DFT results

crystal & space group & system & functional & remark & result & observed \\
\hline
alpha-MoB2 & P6/mmm & +1.5% biaxial strain parallel to (11-20) & HSE06 hybrid DFT & - & cell volume per atom 8.8 Å³ per atom & unstrained MoB2 (P6/mmm): volume = 8.27 Å³/atom (diffraction) \\
PuSe & Pm-3m & - & DFT (PBEsol) & - & cell volume per atom 21.7 Å³ per atom & PuSe (Fm-3m): volume = 24.05 Å³/atom (diffraction) \\
Sr3Ca3As4Sb2 & P-62m & - & PET-OMAD-S+D3(BJ) (machine-learned potential) & - & E_form -1.07 eV atom⁻¹ & - \\
In6S7 & P21/m & -0.75% biaxial strain parallel to (001) & r2SCAN meta-GGA & - & theoretical energy band gap 0.44 eV & unstrained In6S7 (P21/m): band gap = 0.75 eV (intrinsic dark conductivity) \\
ordered MoReS3.5Se0.5 & P3m1 & - & vdW-DF3-opt1 & - & mean density of states in a window of roughly ±0.4 eV centred on EF 0.523 states/eV per atom & - \\
Ir3Al & I4/mcm & +2% biaxial strain parallel to (001) & DFT (PBEsol) & - & cell volume per atom 14.2 Å³ per atom & - \\
Fe2Co3 & P3m1 & under uniaxial strain of -1% in the [0001] direction & DFT (PBEsol) & - & theoretical energy band gap 0.00 eV & - \\
K2CaSnSe4 & P2/m & - & WC & doubtful: it includes the strain energy of another functional's geometry & E_form -1.11 eV atom⁻¹ & - \\
Cs2Ca2PAs & P4mm & - & BEEF-vdW & - & theoretical energy band gap 1.71 eV & - \\
BeMg3S4 & P-43m & - & DFT (PBEsol) & - & E_form -1.28 eV atom⁻¹ & - \\
AuI & Cmcm & - & SCAN & doubtful: it includes the strain energy of another functional's geometry & E_form -0.15 eV atom⁻¹ & AuI (P42/ncm): formation enthalpy = 0.8 kJ/mol (298 K) \\
Lu3Ru2Al & P4/mmm & - & PET-OMAD-S (machine-learned potential) & - & elastic stiffness coefficient c44 55.02 GPa; Poisson's ratio νH in the Hill approximation 0.282; longitudinal sound speed in the polycrystalline material 3.949 km s⁻¹; vt (polycrystal) 2.175 km s⁻¹; Debye temperature derived from elastic moduli 270.6 K & - \\
L12 Mn3Ge & Pm-3m & - & DFT (PBEsol) & - & cell volume per atom 11.6 Å³ per atom & - \\
TlCuTiSe3 & P21/m & - & PET-OMAD-S (machine-learned potential) & - & lowest ω_opt(Γ) (< 0 if imaginary) 29.61 cm^-1 & - \\
Ga2Mg5Bi & I4/mmm & +1.6% biaxial strain parallel to (001) & r2SCAN meta-GGA & - & a-axis length 6.404 Å; lattice constant c 8.536 Å; mass density 4.459 g/cm3; mean nearest-neighbour distance 3.111 Å; minimum distance from Mg to its nearest neighbors 3.111 Å; largest Mg–ligand distance in the first coordination shell 3.202 Å & - \\
Co5Ni & Cmmm & +0.8% uniaxial strain along [100] & SevenNet-0 (machine-learned potential) & - & total energy per atom referenced to zero strain 0.228 meV/atom; uniaxial stress (+ tensile, − compressive) 0.835 GPa & - \\
Ge5Si4C & Imm2 & at 10 GPa & GFN1-xTB (tight binding) & - & cell volume per atom 18.9 Å³ per atom & - \\
CdSc2S4 & R-3m & - & HLE16 & - & theoretical min. direct gap 2.595 eV & CdSc2S4 (spinel, Fd-3m): band gap = 2.3 eV \\
Ti2Cr2CN3 & Cmm2 & - & SCAN+rVV10 & doubtful: it includes the strain energy of another functional's geometry & E_form -1.23 eV atom⁻¹ & - \\
Kr & Im-3m & P = 3 GPa & HISS & - & theoretical energy band gap 9.54 eV & Kr (solid) at ambient pressure: band gap = 11.6 eV (ionization to conduction band bottom) \\
TiCo6Pt5 & Cmmm & - & r2SCAN meta-GGA & doubtful & mean density of states in a window of roughly ±0.4 eV centred on EF 0.827 states/eV per atom; DOS spin polarization near EF -54.45 %; maximum local spin moment 1.976 μ_B & - \\
LiCd2GaS4 & I-4 & - & HSE06 hybrid DFT & - & cell volume per atom 22.6 Å³ per atom & - \\
ordered In0.25Ga0.5Al0.25P & I-4 & - & HSE06 hybrid DFT & - & theoretical min. direct gap 2.401 eV; G_VRH 49.09 GPa; aggregate Young's modulus Y (VRH) 122.7 GPa; elastic stiffness coefficient c11 126.8 GPa; elastic stiffness coefficient c12 58.56 GPa; elastic stiffness coefficient c13 59.53 GPa & - \\
Fe3Ni & P63/mmc & P = 8 GPa & DFT-LDA & - & mean density of states in a window of roughly ±0.2 eV centred on EF 1.783 states/eV per atom; DOS spin polarization near EF 52.55 %; maximum local spin moment 0.793 μ_B & - \\
CdSbP & C2 & - & PET-OMat-S (machine-learned potential) & - & E_form -0.01 eV atom⁻¹ & - \\
D022 NbNi3 & - & under uniaxial strain of +1% in the [001] direction & mTASK & - & mean density of states in a window of roughly ±0.2 eV centred on EF 0.363 states/eV per atom; mean magnitude of the group velocity on the Fermi surface 4.559 10⁵ m/s & - \\
Ba2CN2Cl2 & C2/m & - & HLE17 & doubtful & harmonic mean of the directional hole effective masses 3.560 mₑ & - \\
ordered SnS0.2Se0.6Te0.2 & I4mm & under uniaxial strain of +1% in the [001] direction & r2SCAN meta-GGA & - & total energy per atom referenced to zero strain 0.565 meV/atom; uniaxial stress (+ tensile, − compressive) 0.657 GPa & - \\
Ca4Zn2N2BiSb & P4/mmm & [001]–[110] shear strain: +4.5% & HSE06 hybrid DFT & - & theoretical energy band gap 0.00 eV & - \\
pyrite-type MnTe2 & Pa-3 & - & r2SCAN+rVV10 & - & theoretical energy band gap 0.00 eV & - \\
Ti2Co3Ni2Al3 & P4mm & under uniaxial strain of +1.5% in the [100] direction & DFT (PBEsol) & - & magnetic moment per atom 0.04 μB/atom & - \\
SrCuCrS3 & P21/m & 90° spiral spin structure & DFT-LDA & - & magnetic moment per atom 0.00 μB/atom & - \\